MEAM (force field) run on osbornite (titanium(III) nitride), [110]–[001] shear strain: +1.8% finished: lowest zone-center optical phonon frequency (negative if imaginary) = 467.9 cm-1
DFT-PBE run on O2SeZnZr (space group P4/mmm, tetragonal) finished: theoretical band gap = 0.0 eV
DFT-PBE run on ordered In0.5Ga0.5Se0.5Te0.5 (space group P4/mmm, tetragonal) finished: volume per atom = 27 Å3/atom
Stillinger-Weber (force field) run on Cd6S5Se (space group P3m1, trigonal) finished: bulk elastic modulus = 60 GPa
MACE-MPA-0+D3(BJ) (machine-learned potential) run on cubic perovskite strontium titanium trioxide finished: formation energy per atom = -3.4 eV atom⁻¹ [lab value: formation enthalpy -1653 kJ/mol (perovskite, galvanic cell measurements)]
DFT (LDA) run on defect chalcopyrite cadmium selenogallate (space group I-4, tetragonal), +4.5% biaxial strain parallel to (001) finished: volume per atom = 25 Å3/atom [lab value: unstrained CdGa2Se4 (I-4): volume 25.28 Å³/atom (diffraction)]
GLLB-SC run on Y2O3 (space group P21/m), -0.75% biaxial strain in the (010) plane finished: direction-averaged hole mass m_h (harmonic mean) = 1.387 m₀
MACE-MPA-0 (machine-learned potential) run on CrN2Ti (space group P4/mmm, tetragonal), +2.4% biaxial strain parallel to (110) finished: volume per atom = 9 Å3/atom
DFT-PBEsol run on Ge2MgN4Sn (space group Cm, monoclinic) finished: volume per atom = 13 Å3/atom
PET-MAD-S 1.6 (machine-learned potential) run on BGaInSb3 (space group Imm2, orthorhombic) finished: lowest zone-center optical phonon frequency (negative if imaginary) = 46.52 cm-1
DFT-PBEsol run on ordered Cd0.75Zn0.25Se (space group Pm, monoclinic) finished: formation energy per atom = -0.6 eV atom⁻¹
LAK run on Ni2PdPt (space group Cmmm, orthorhombic) finished: density of states within about 0.2 eV of the Fermi energy = 0.942 states/eV per atom, mean magnitude of the group velocity on the Fermi surface = 3.560 10⁵ m/s, near-E_F spin polarization = -69.64 %, maximum site-projected spin moment = 0.989 μB
PBE+D3(BJ) run on 2H-stannic sulfide (space group P-3m1, trigonal), +1.2% biaxial strain parallel to (0001) finished: static dielectric constant ε_0 = 16 [lab value: unstrained SnS2 (P-3m1): static permittivity 6.2 (along c, infrared reflectivity)]
PET-OMAD-S (machine-learned potential) run on ordered HgSe0.5Te0.5 (space group P-4m2, tetragonal) finished: arithmetic mean of the Voigt and Reuss shear moduli = 12.46 GPa, polycrystalline Young's modulus (Hill) = 34.22 GPa, elastic constant C11 = 69.54 GPa, elastic constant C12 = 26.58 GPa, elastic constant C13 = 39.88 GPa, elastic constant C33 = 54.14 GPa
DFT (LDA) run on HfTa2NbN4 (space group P3m1), P3m1 order with 10% unlike pairs finished: density of states within about 0.4 eV of the Fermi energy = 0.244 states/eV per atom
TPSS run on body-centered cubic elemental tantalum, +4.5% biaxial strain parallel to (110) finished: density of states within about 0.2 eV of the Fermi energy = 1.461 states/eV per atom, mean magnitude of the group velocity on the Fermi surface = 5.409 10⁵ m/s, elastic strain energy = 58.03 meV/atom, average in-plane stress (σ_xx + σ_yy)/2 (tensile > 0) = 10.18 GPa
DFT-r2SCAN run on C3Sn5 (space group Cm, monoclinic) finished: density of states within about 0.2 eV of the Fermi energy = 0.228 states/eV per atom
DFT-PBEsol run on nitratine (nitrate of soda) finished: effective mass of electrons = 2.36 m₀
DFT-PBEsol run on CdHgZnS3 (space group P3m1) finished: effective mass of electrons = 0.08 m₀
DFT-PBE run on 10H-carborundum (space group P3m1, trigonal), +3.6% biaxial strain in (0001), no Poisson relaxation finished: theoretical minimum vertical band gap = 3.051 eV [lab value: unstrained SiC (3C, F-43m): smallest direct gap 6.0 eV (298 K)]
HSE06@PBE run on GaB4P5 (space group Cm) finished: theoretical minimum vertical band gap = 1.329 eV
DFT-PBEsol run on In3PSb2 (space group Imm2, orthorhombic), under uniaxial strain of -0.75% in the [100] direction finished: lattice constant a = 4.425 Å, b lattice parameter = 13.38 Å, length of lattice vector c = 6.316 Å, crystal density = 5.496 g/cm³, mean NN distance = 2.640 Å, d_min(Sb–first shell) = 2.793 Å
DFT-PBEsol run on ordered In0.75Ga0.25P (space group R3m, rhombohedral), under uniaxial strain of +3% in the [0001] direction finished: ⟨ε_⊥⟩ = -0.651 %
DFT-r2SCAN run on PtCu6 (space group R-3m), -1% biaxial strain in the (0001) plane finished: density of states within about 0.2 eV of the Fermi energy = 0.311 states/eV per atom, elastic strain energy = 2.838 meV/atom, average in-plane stress (σ_xx + σ_yy)/2 (tensile > 0) = -3.454 GPa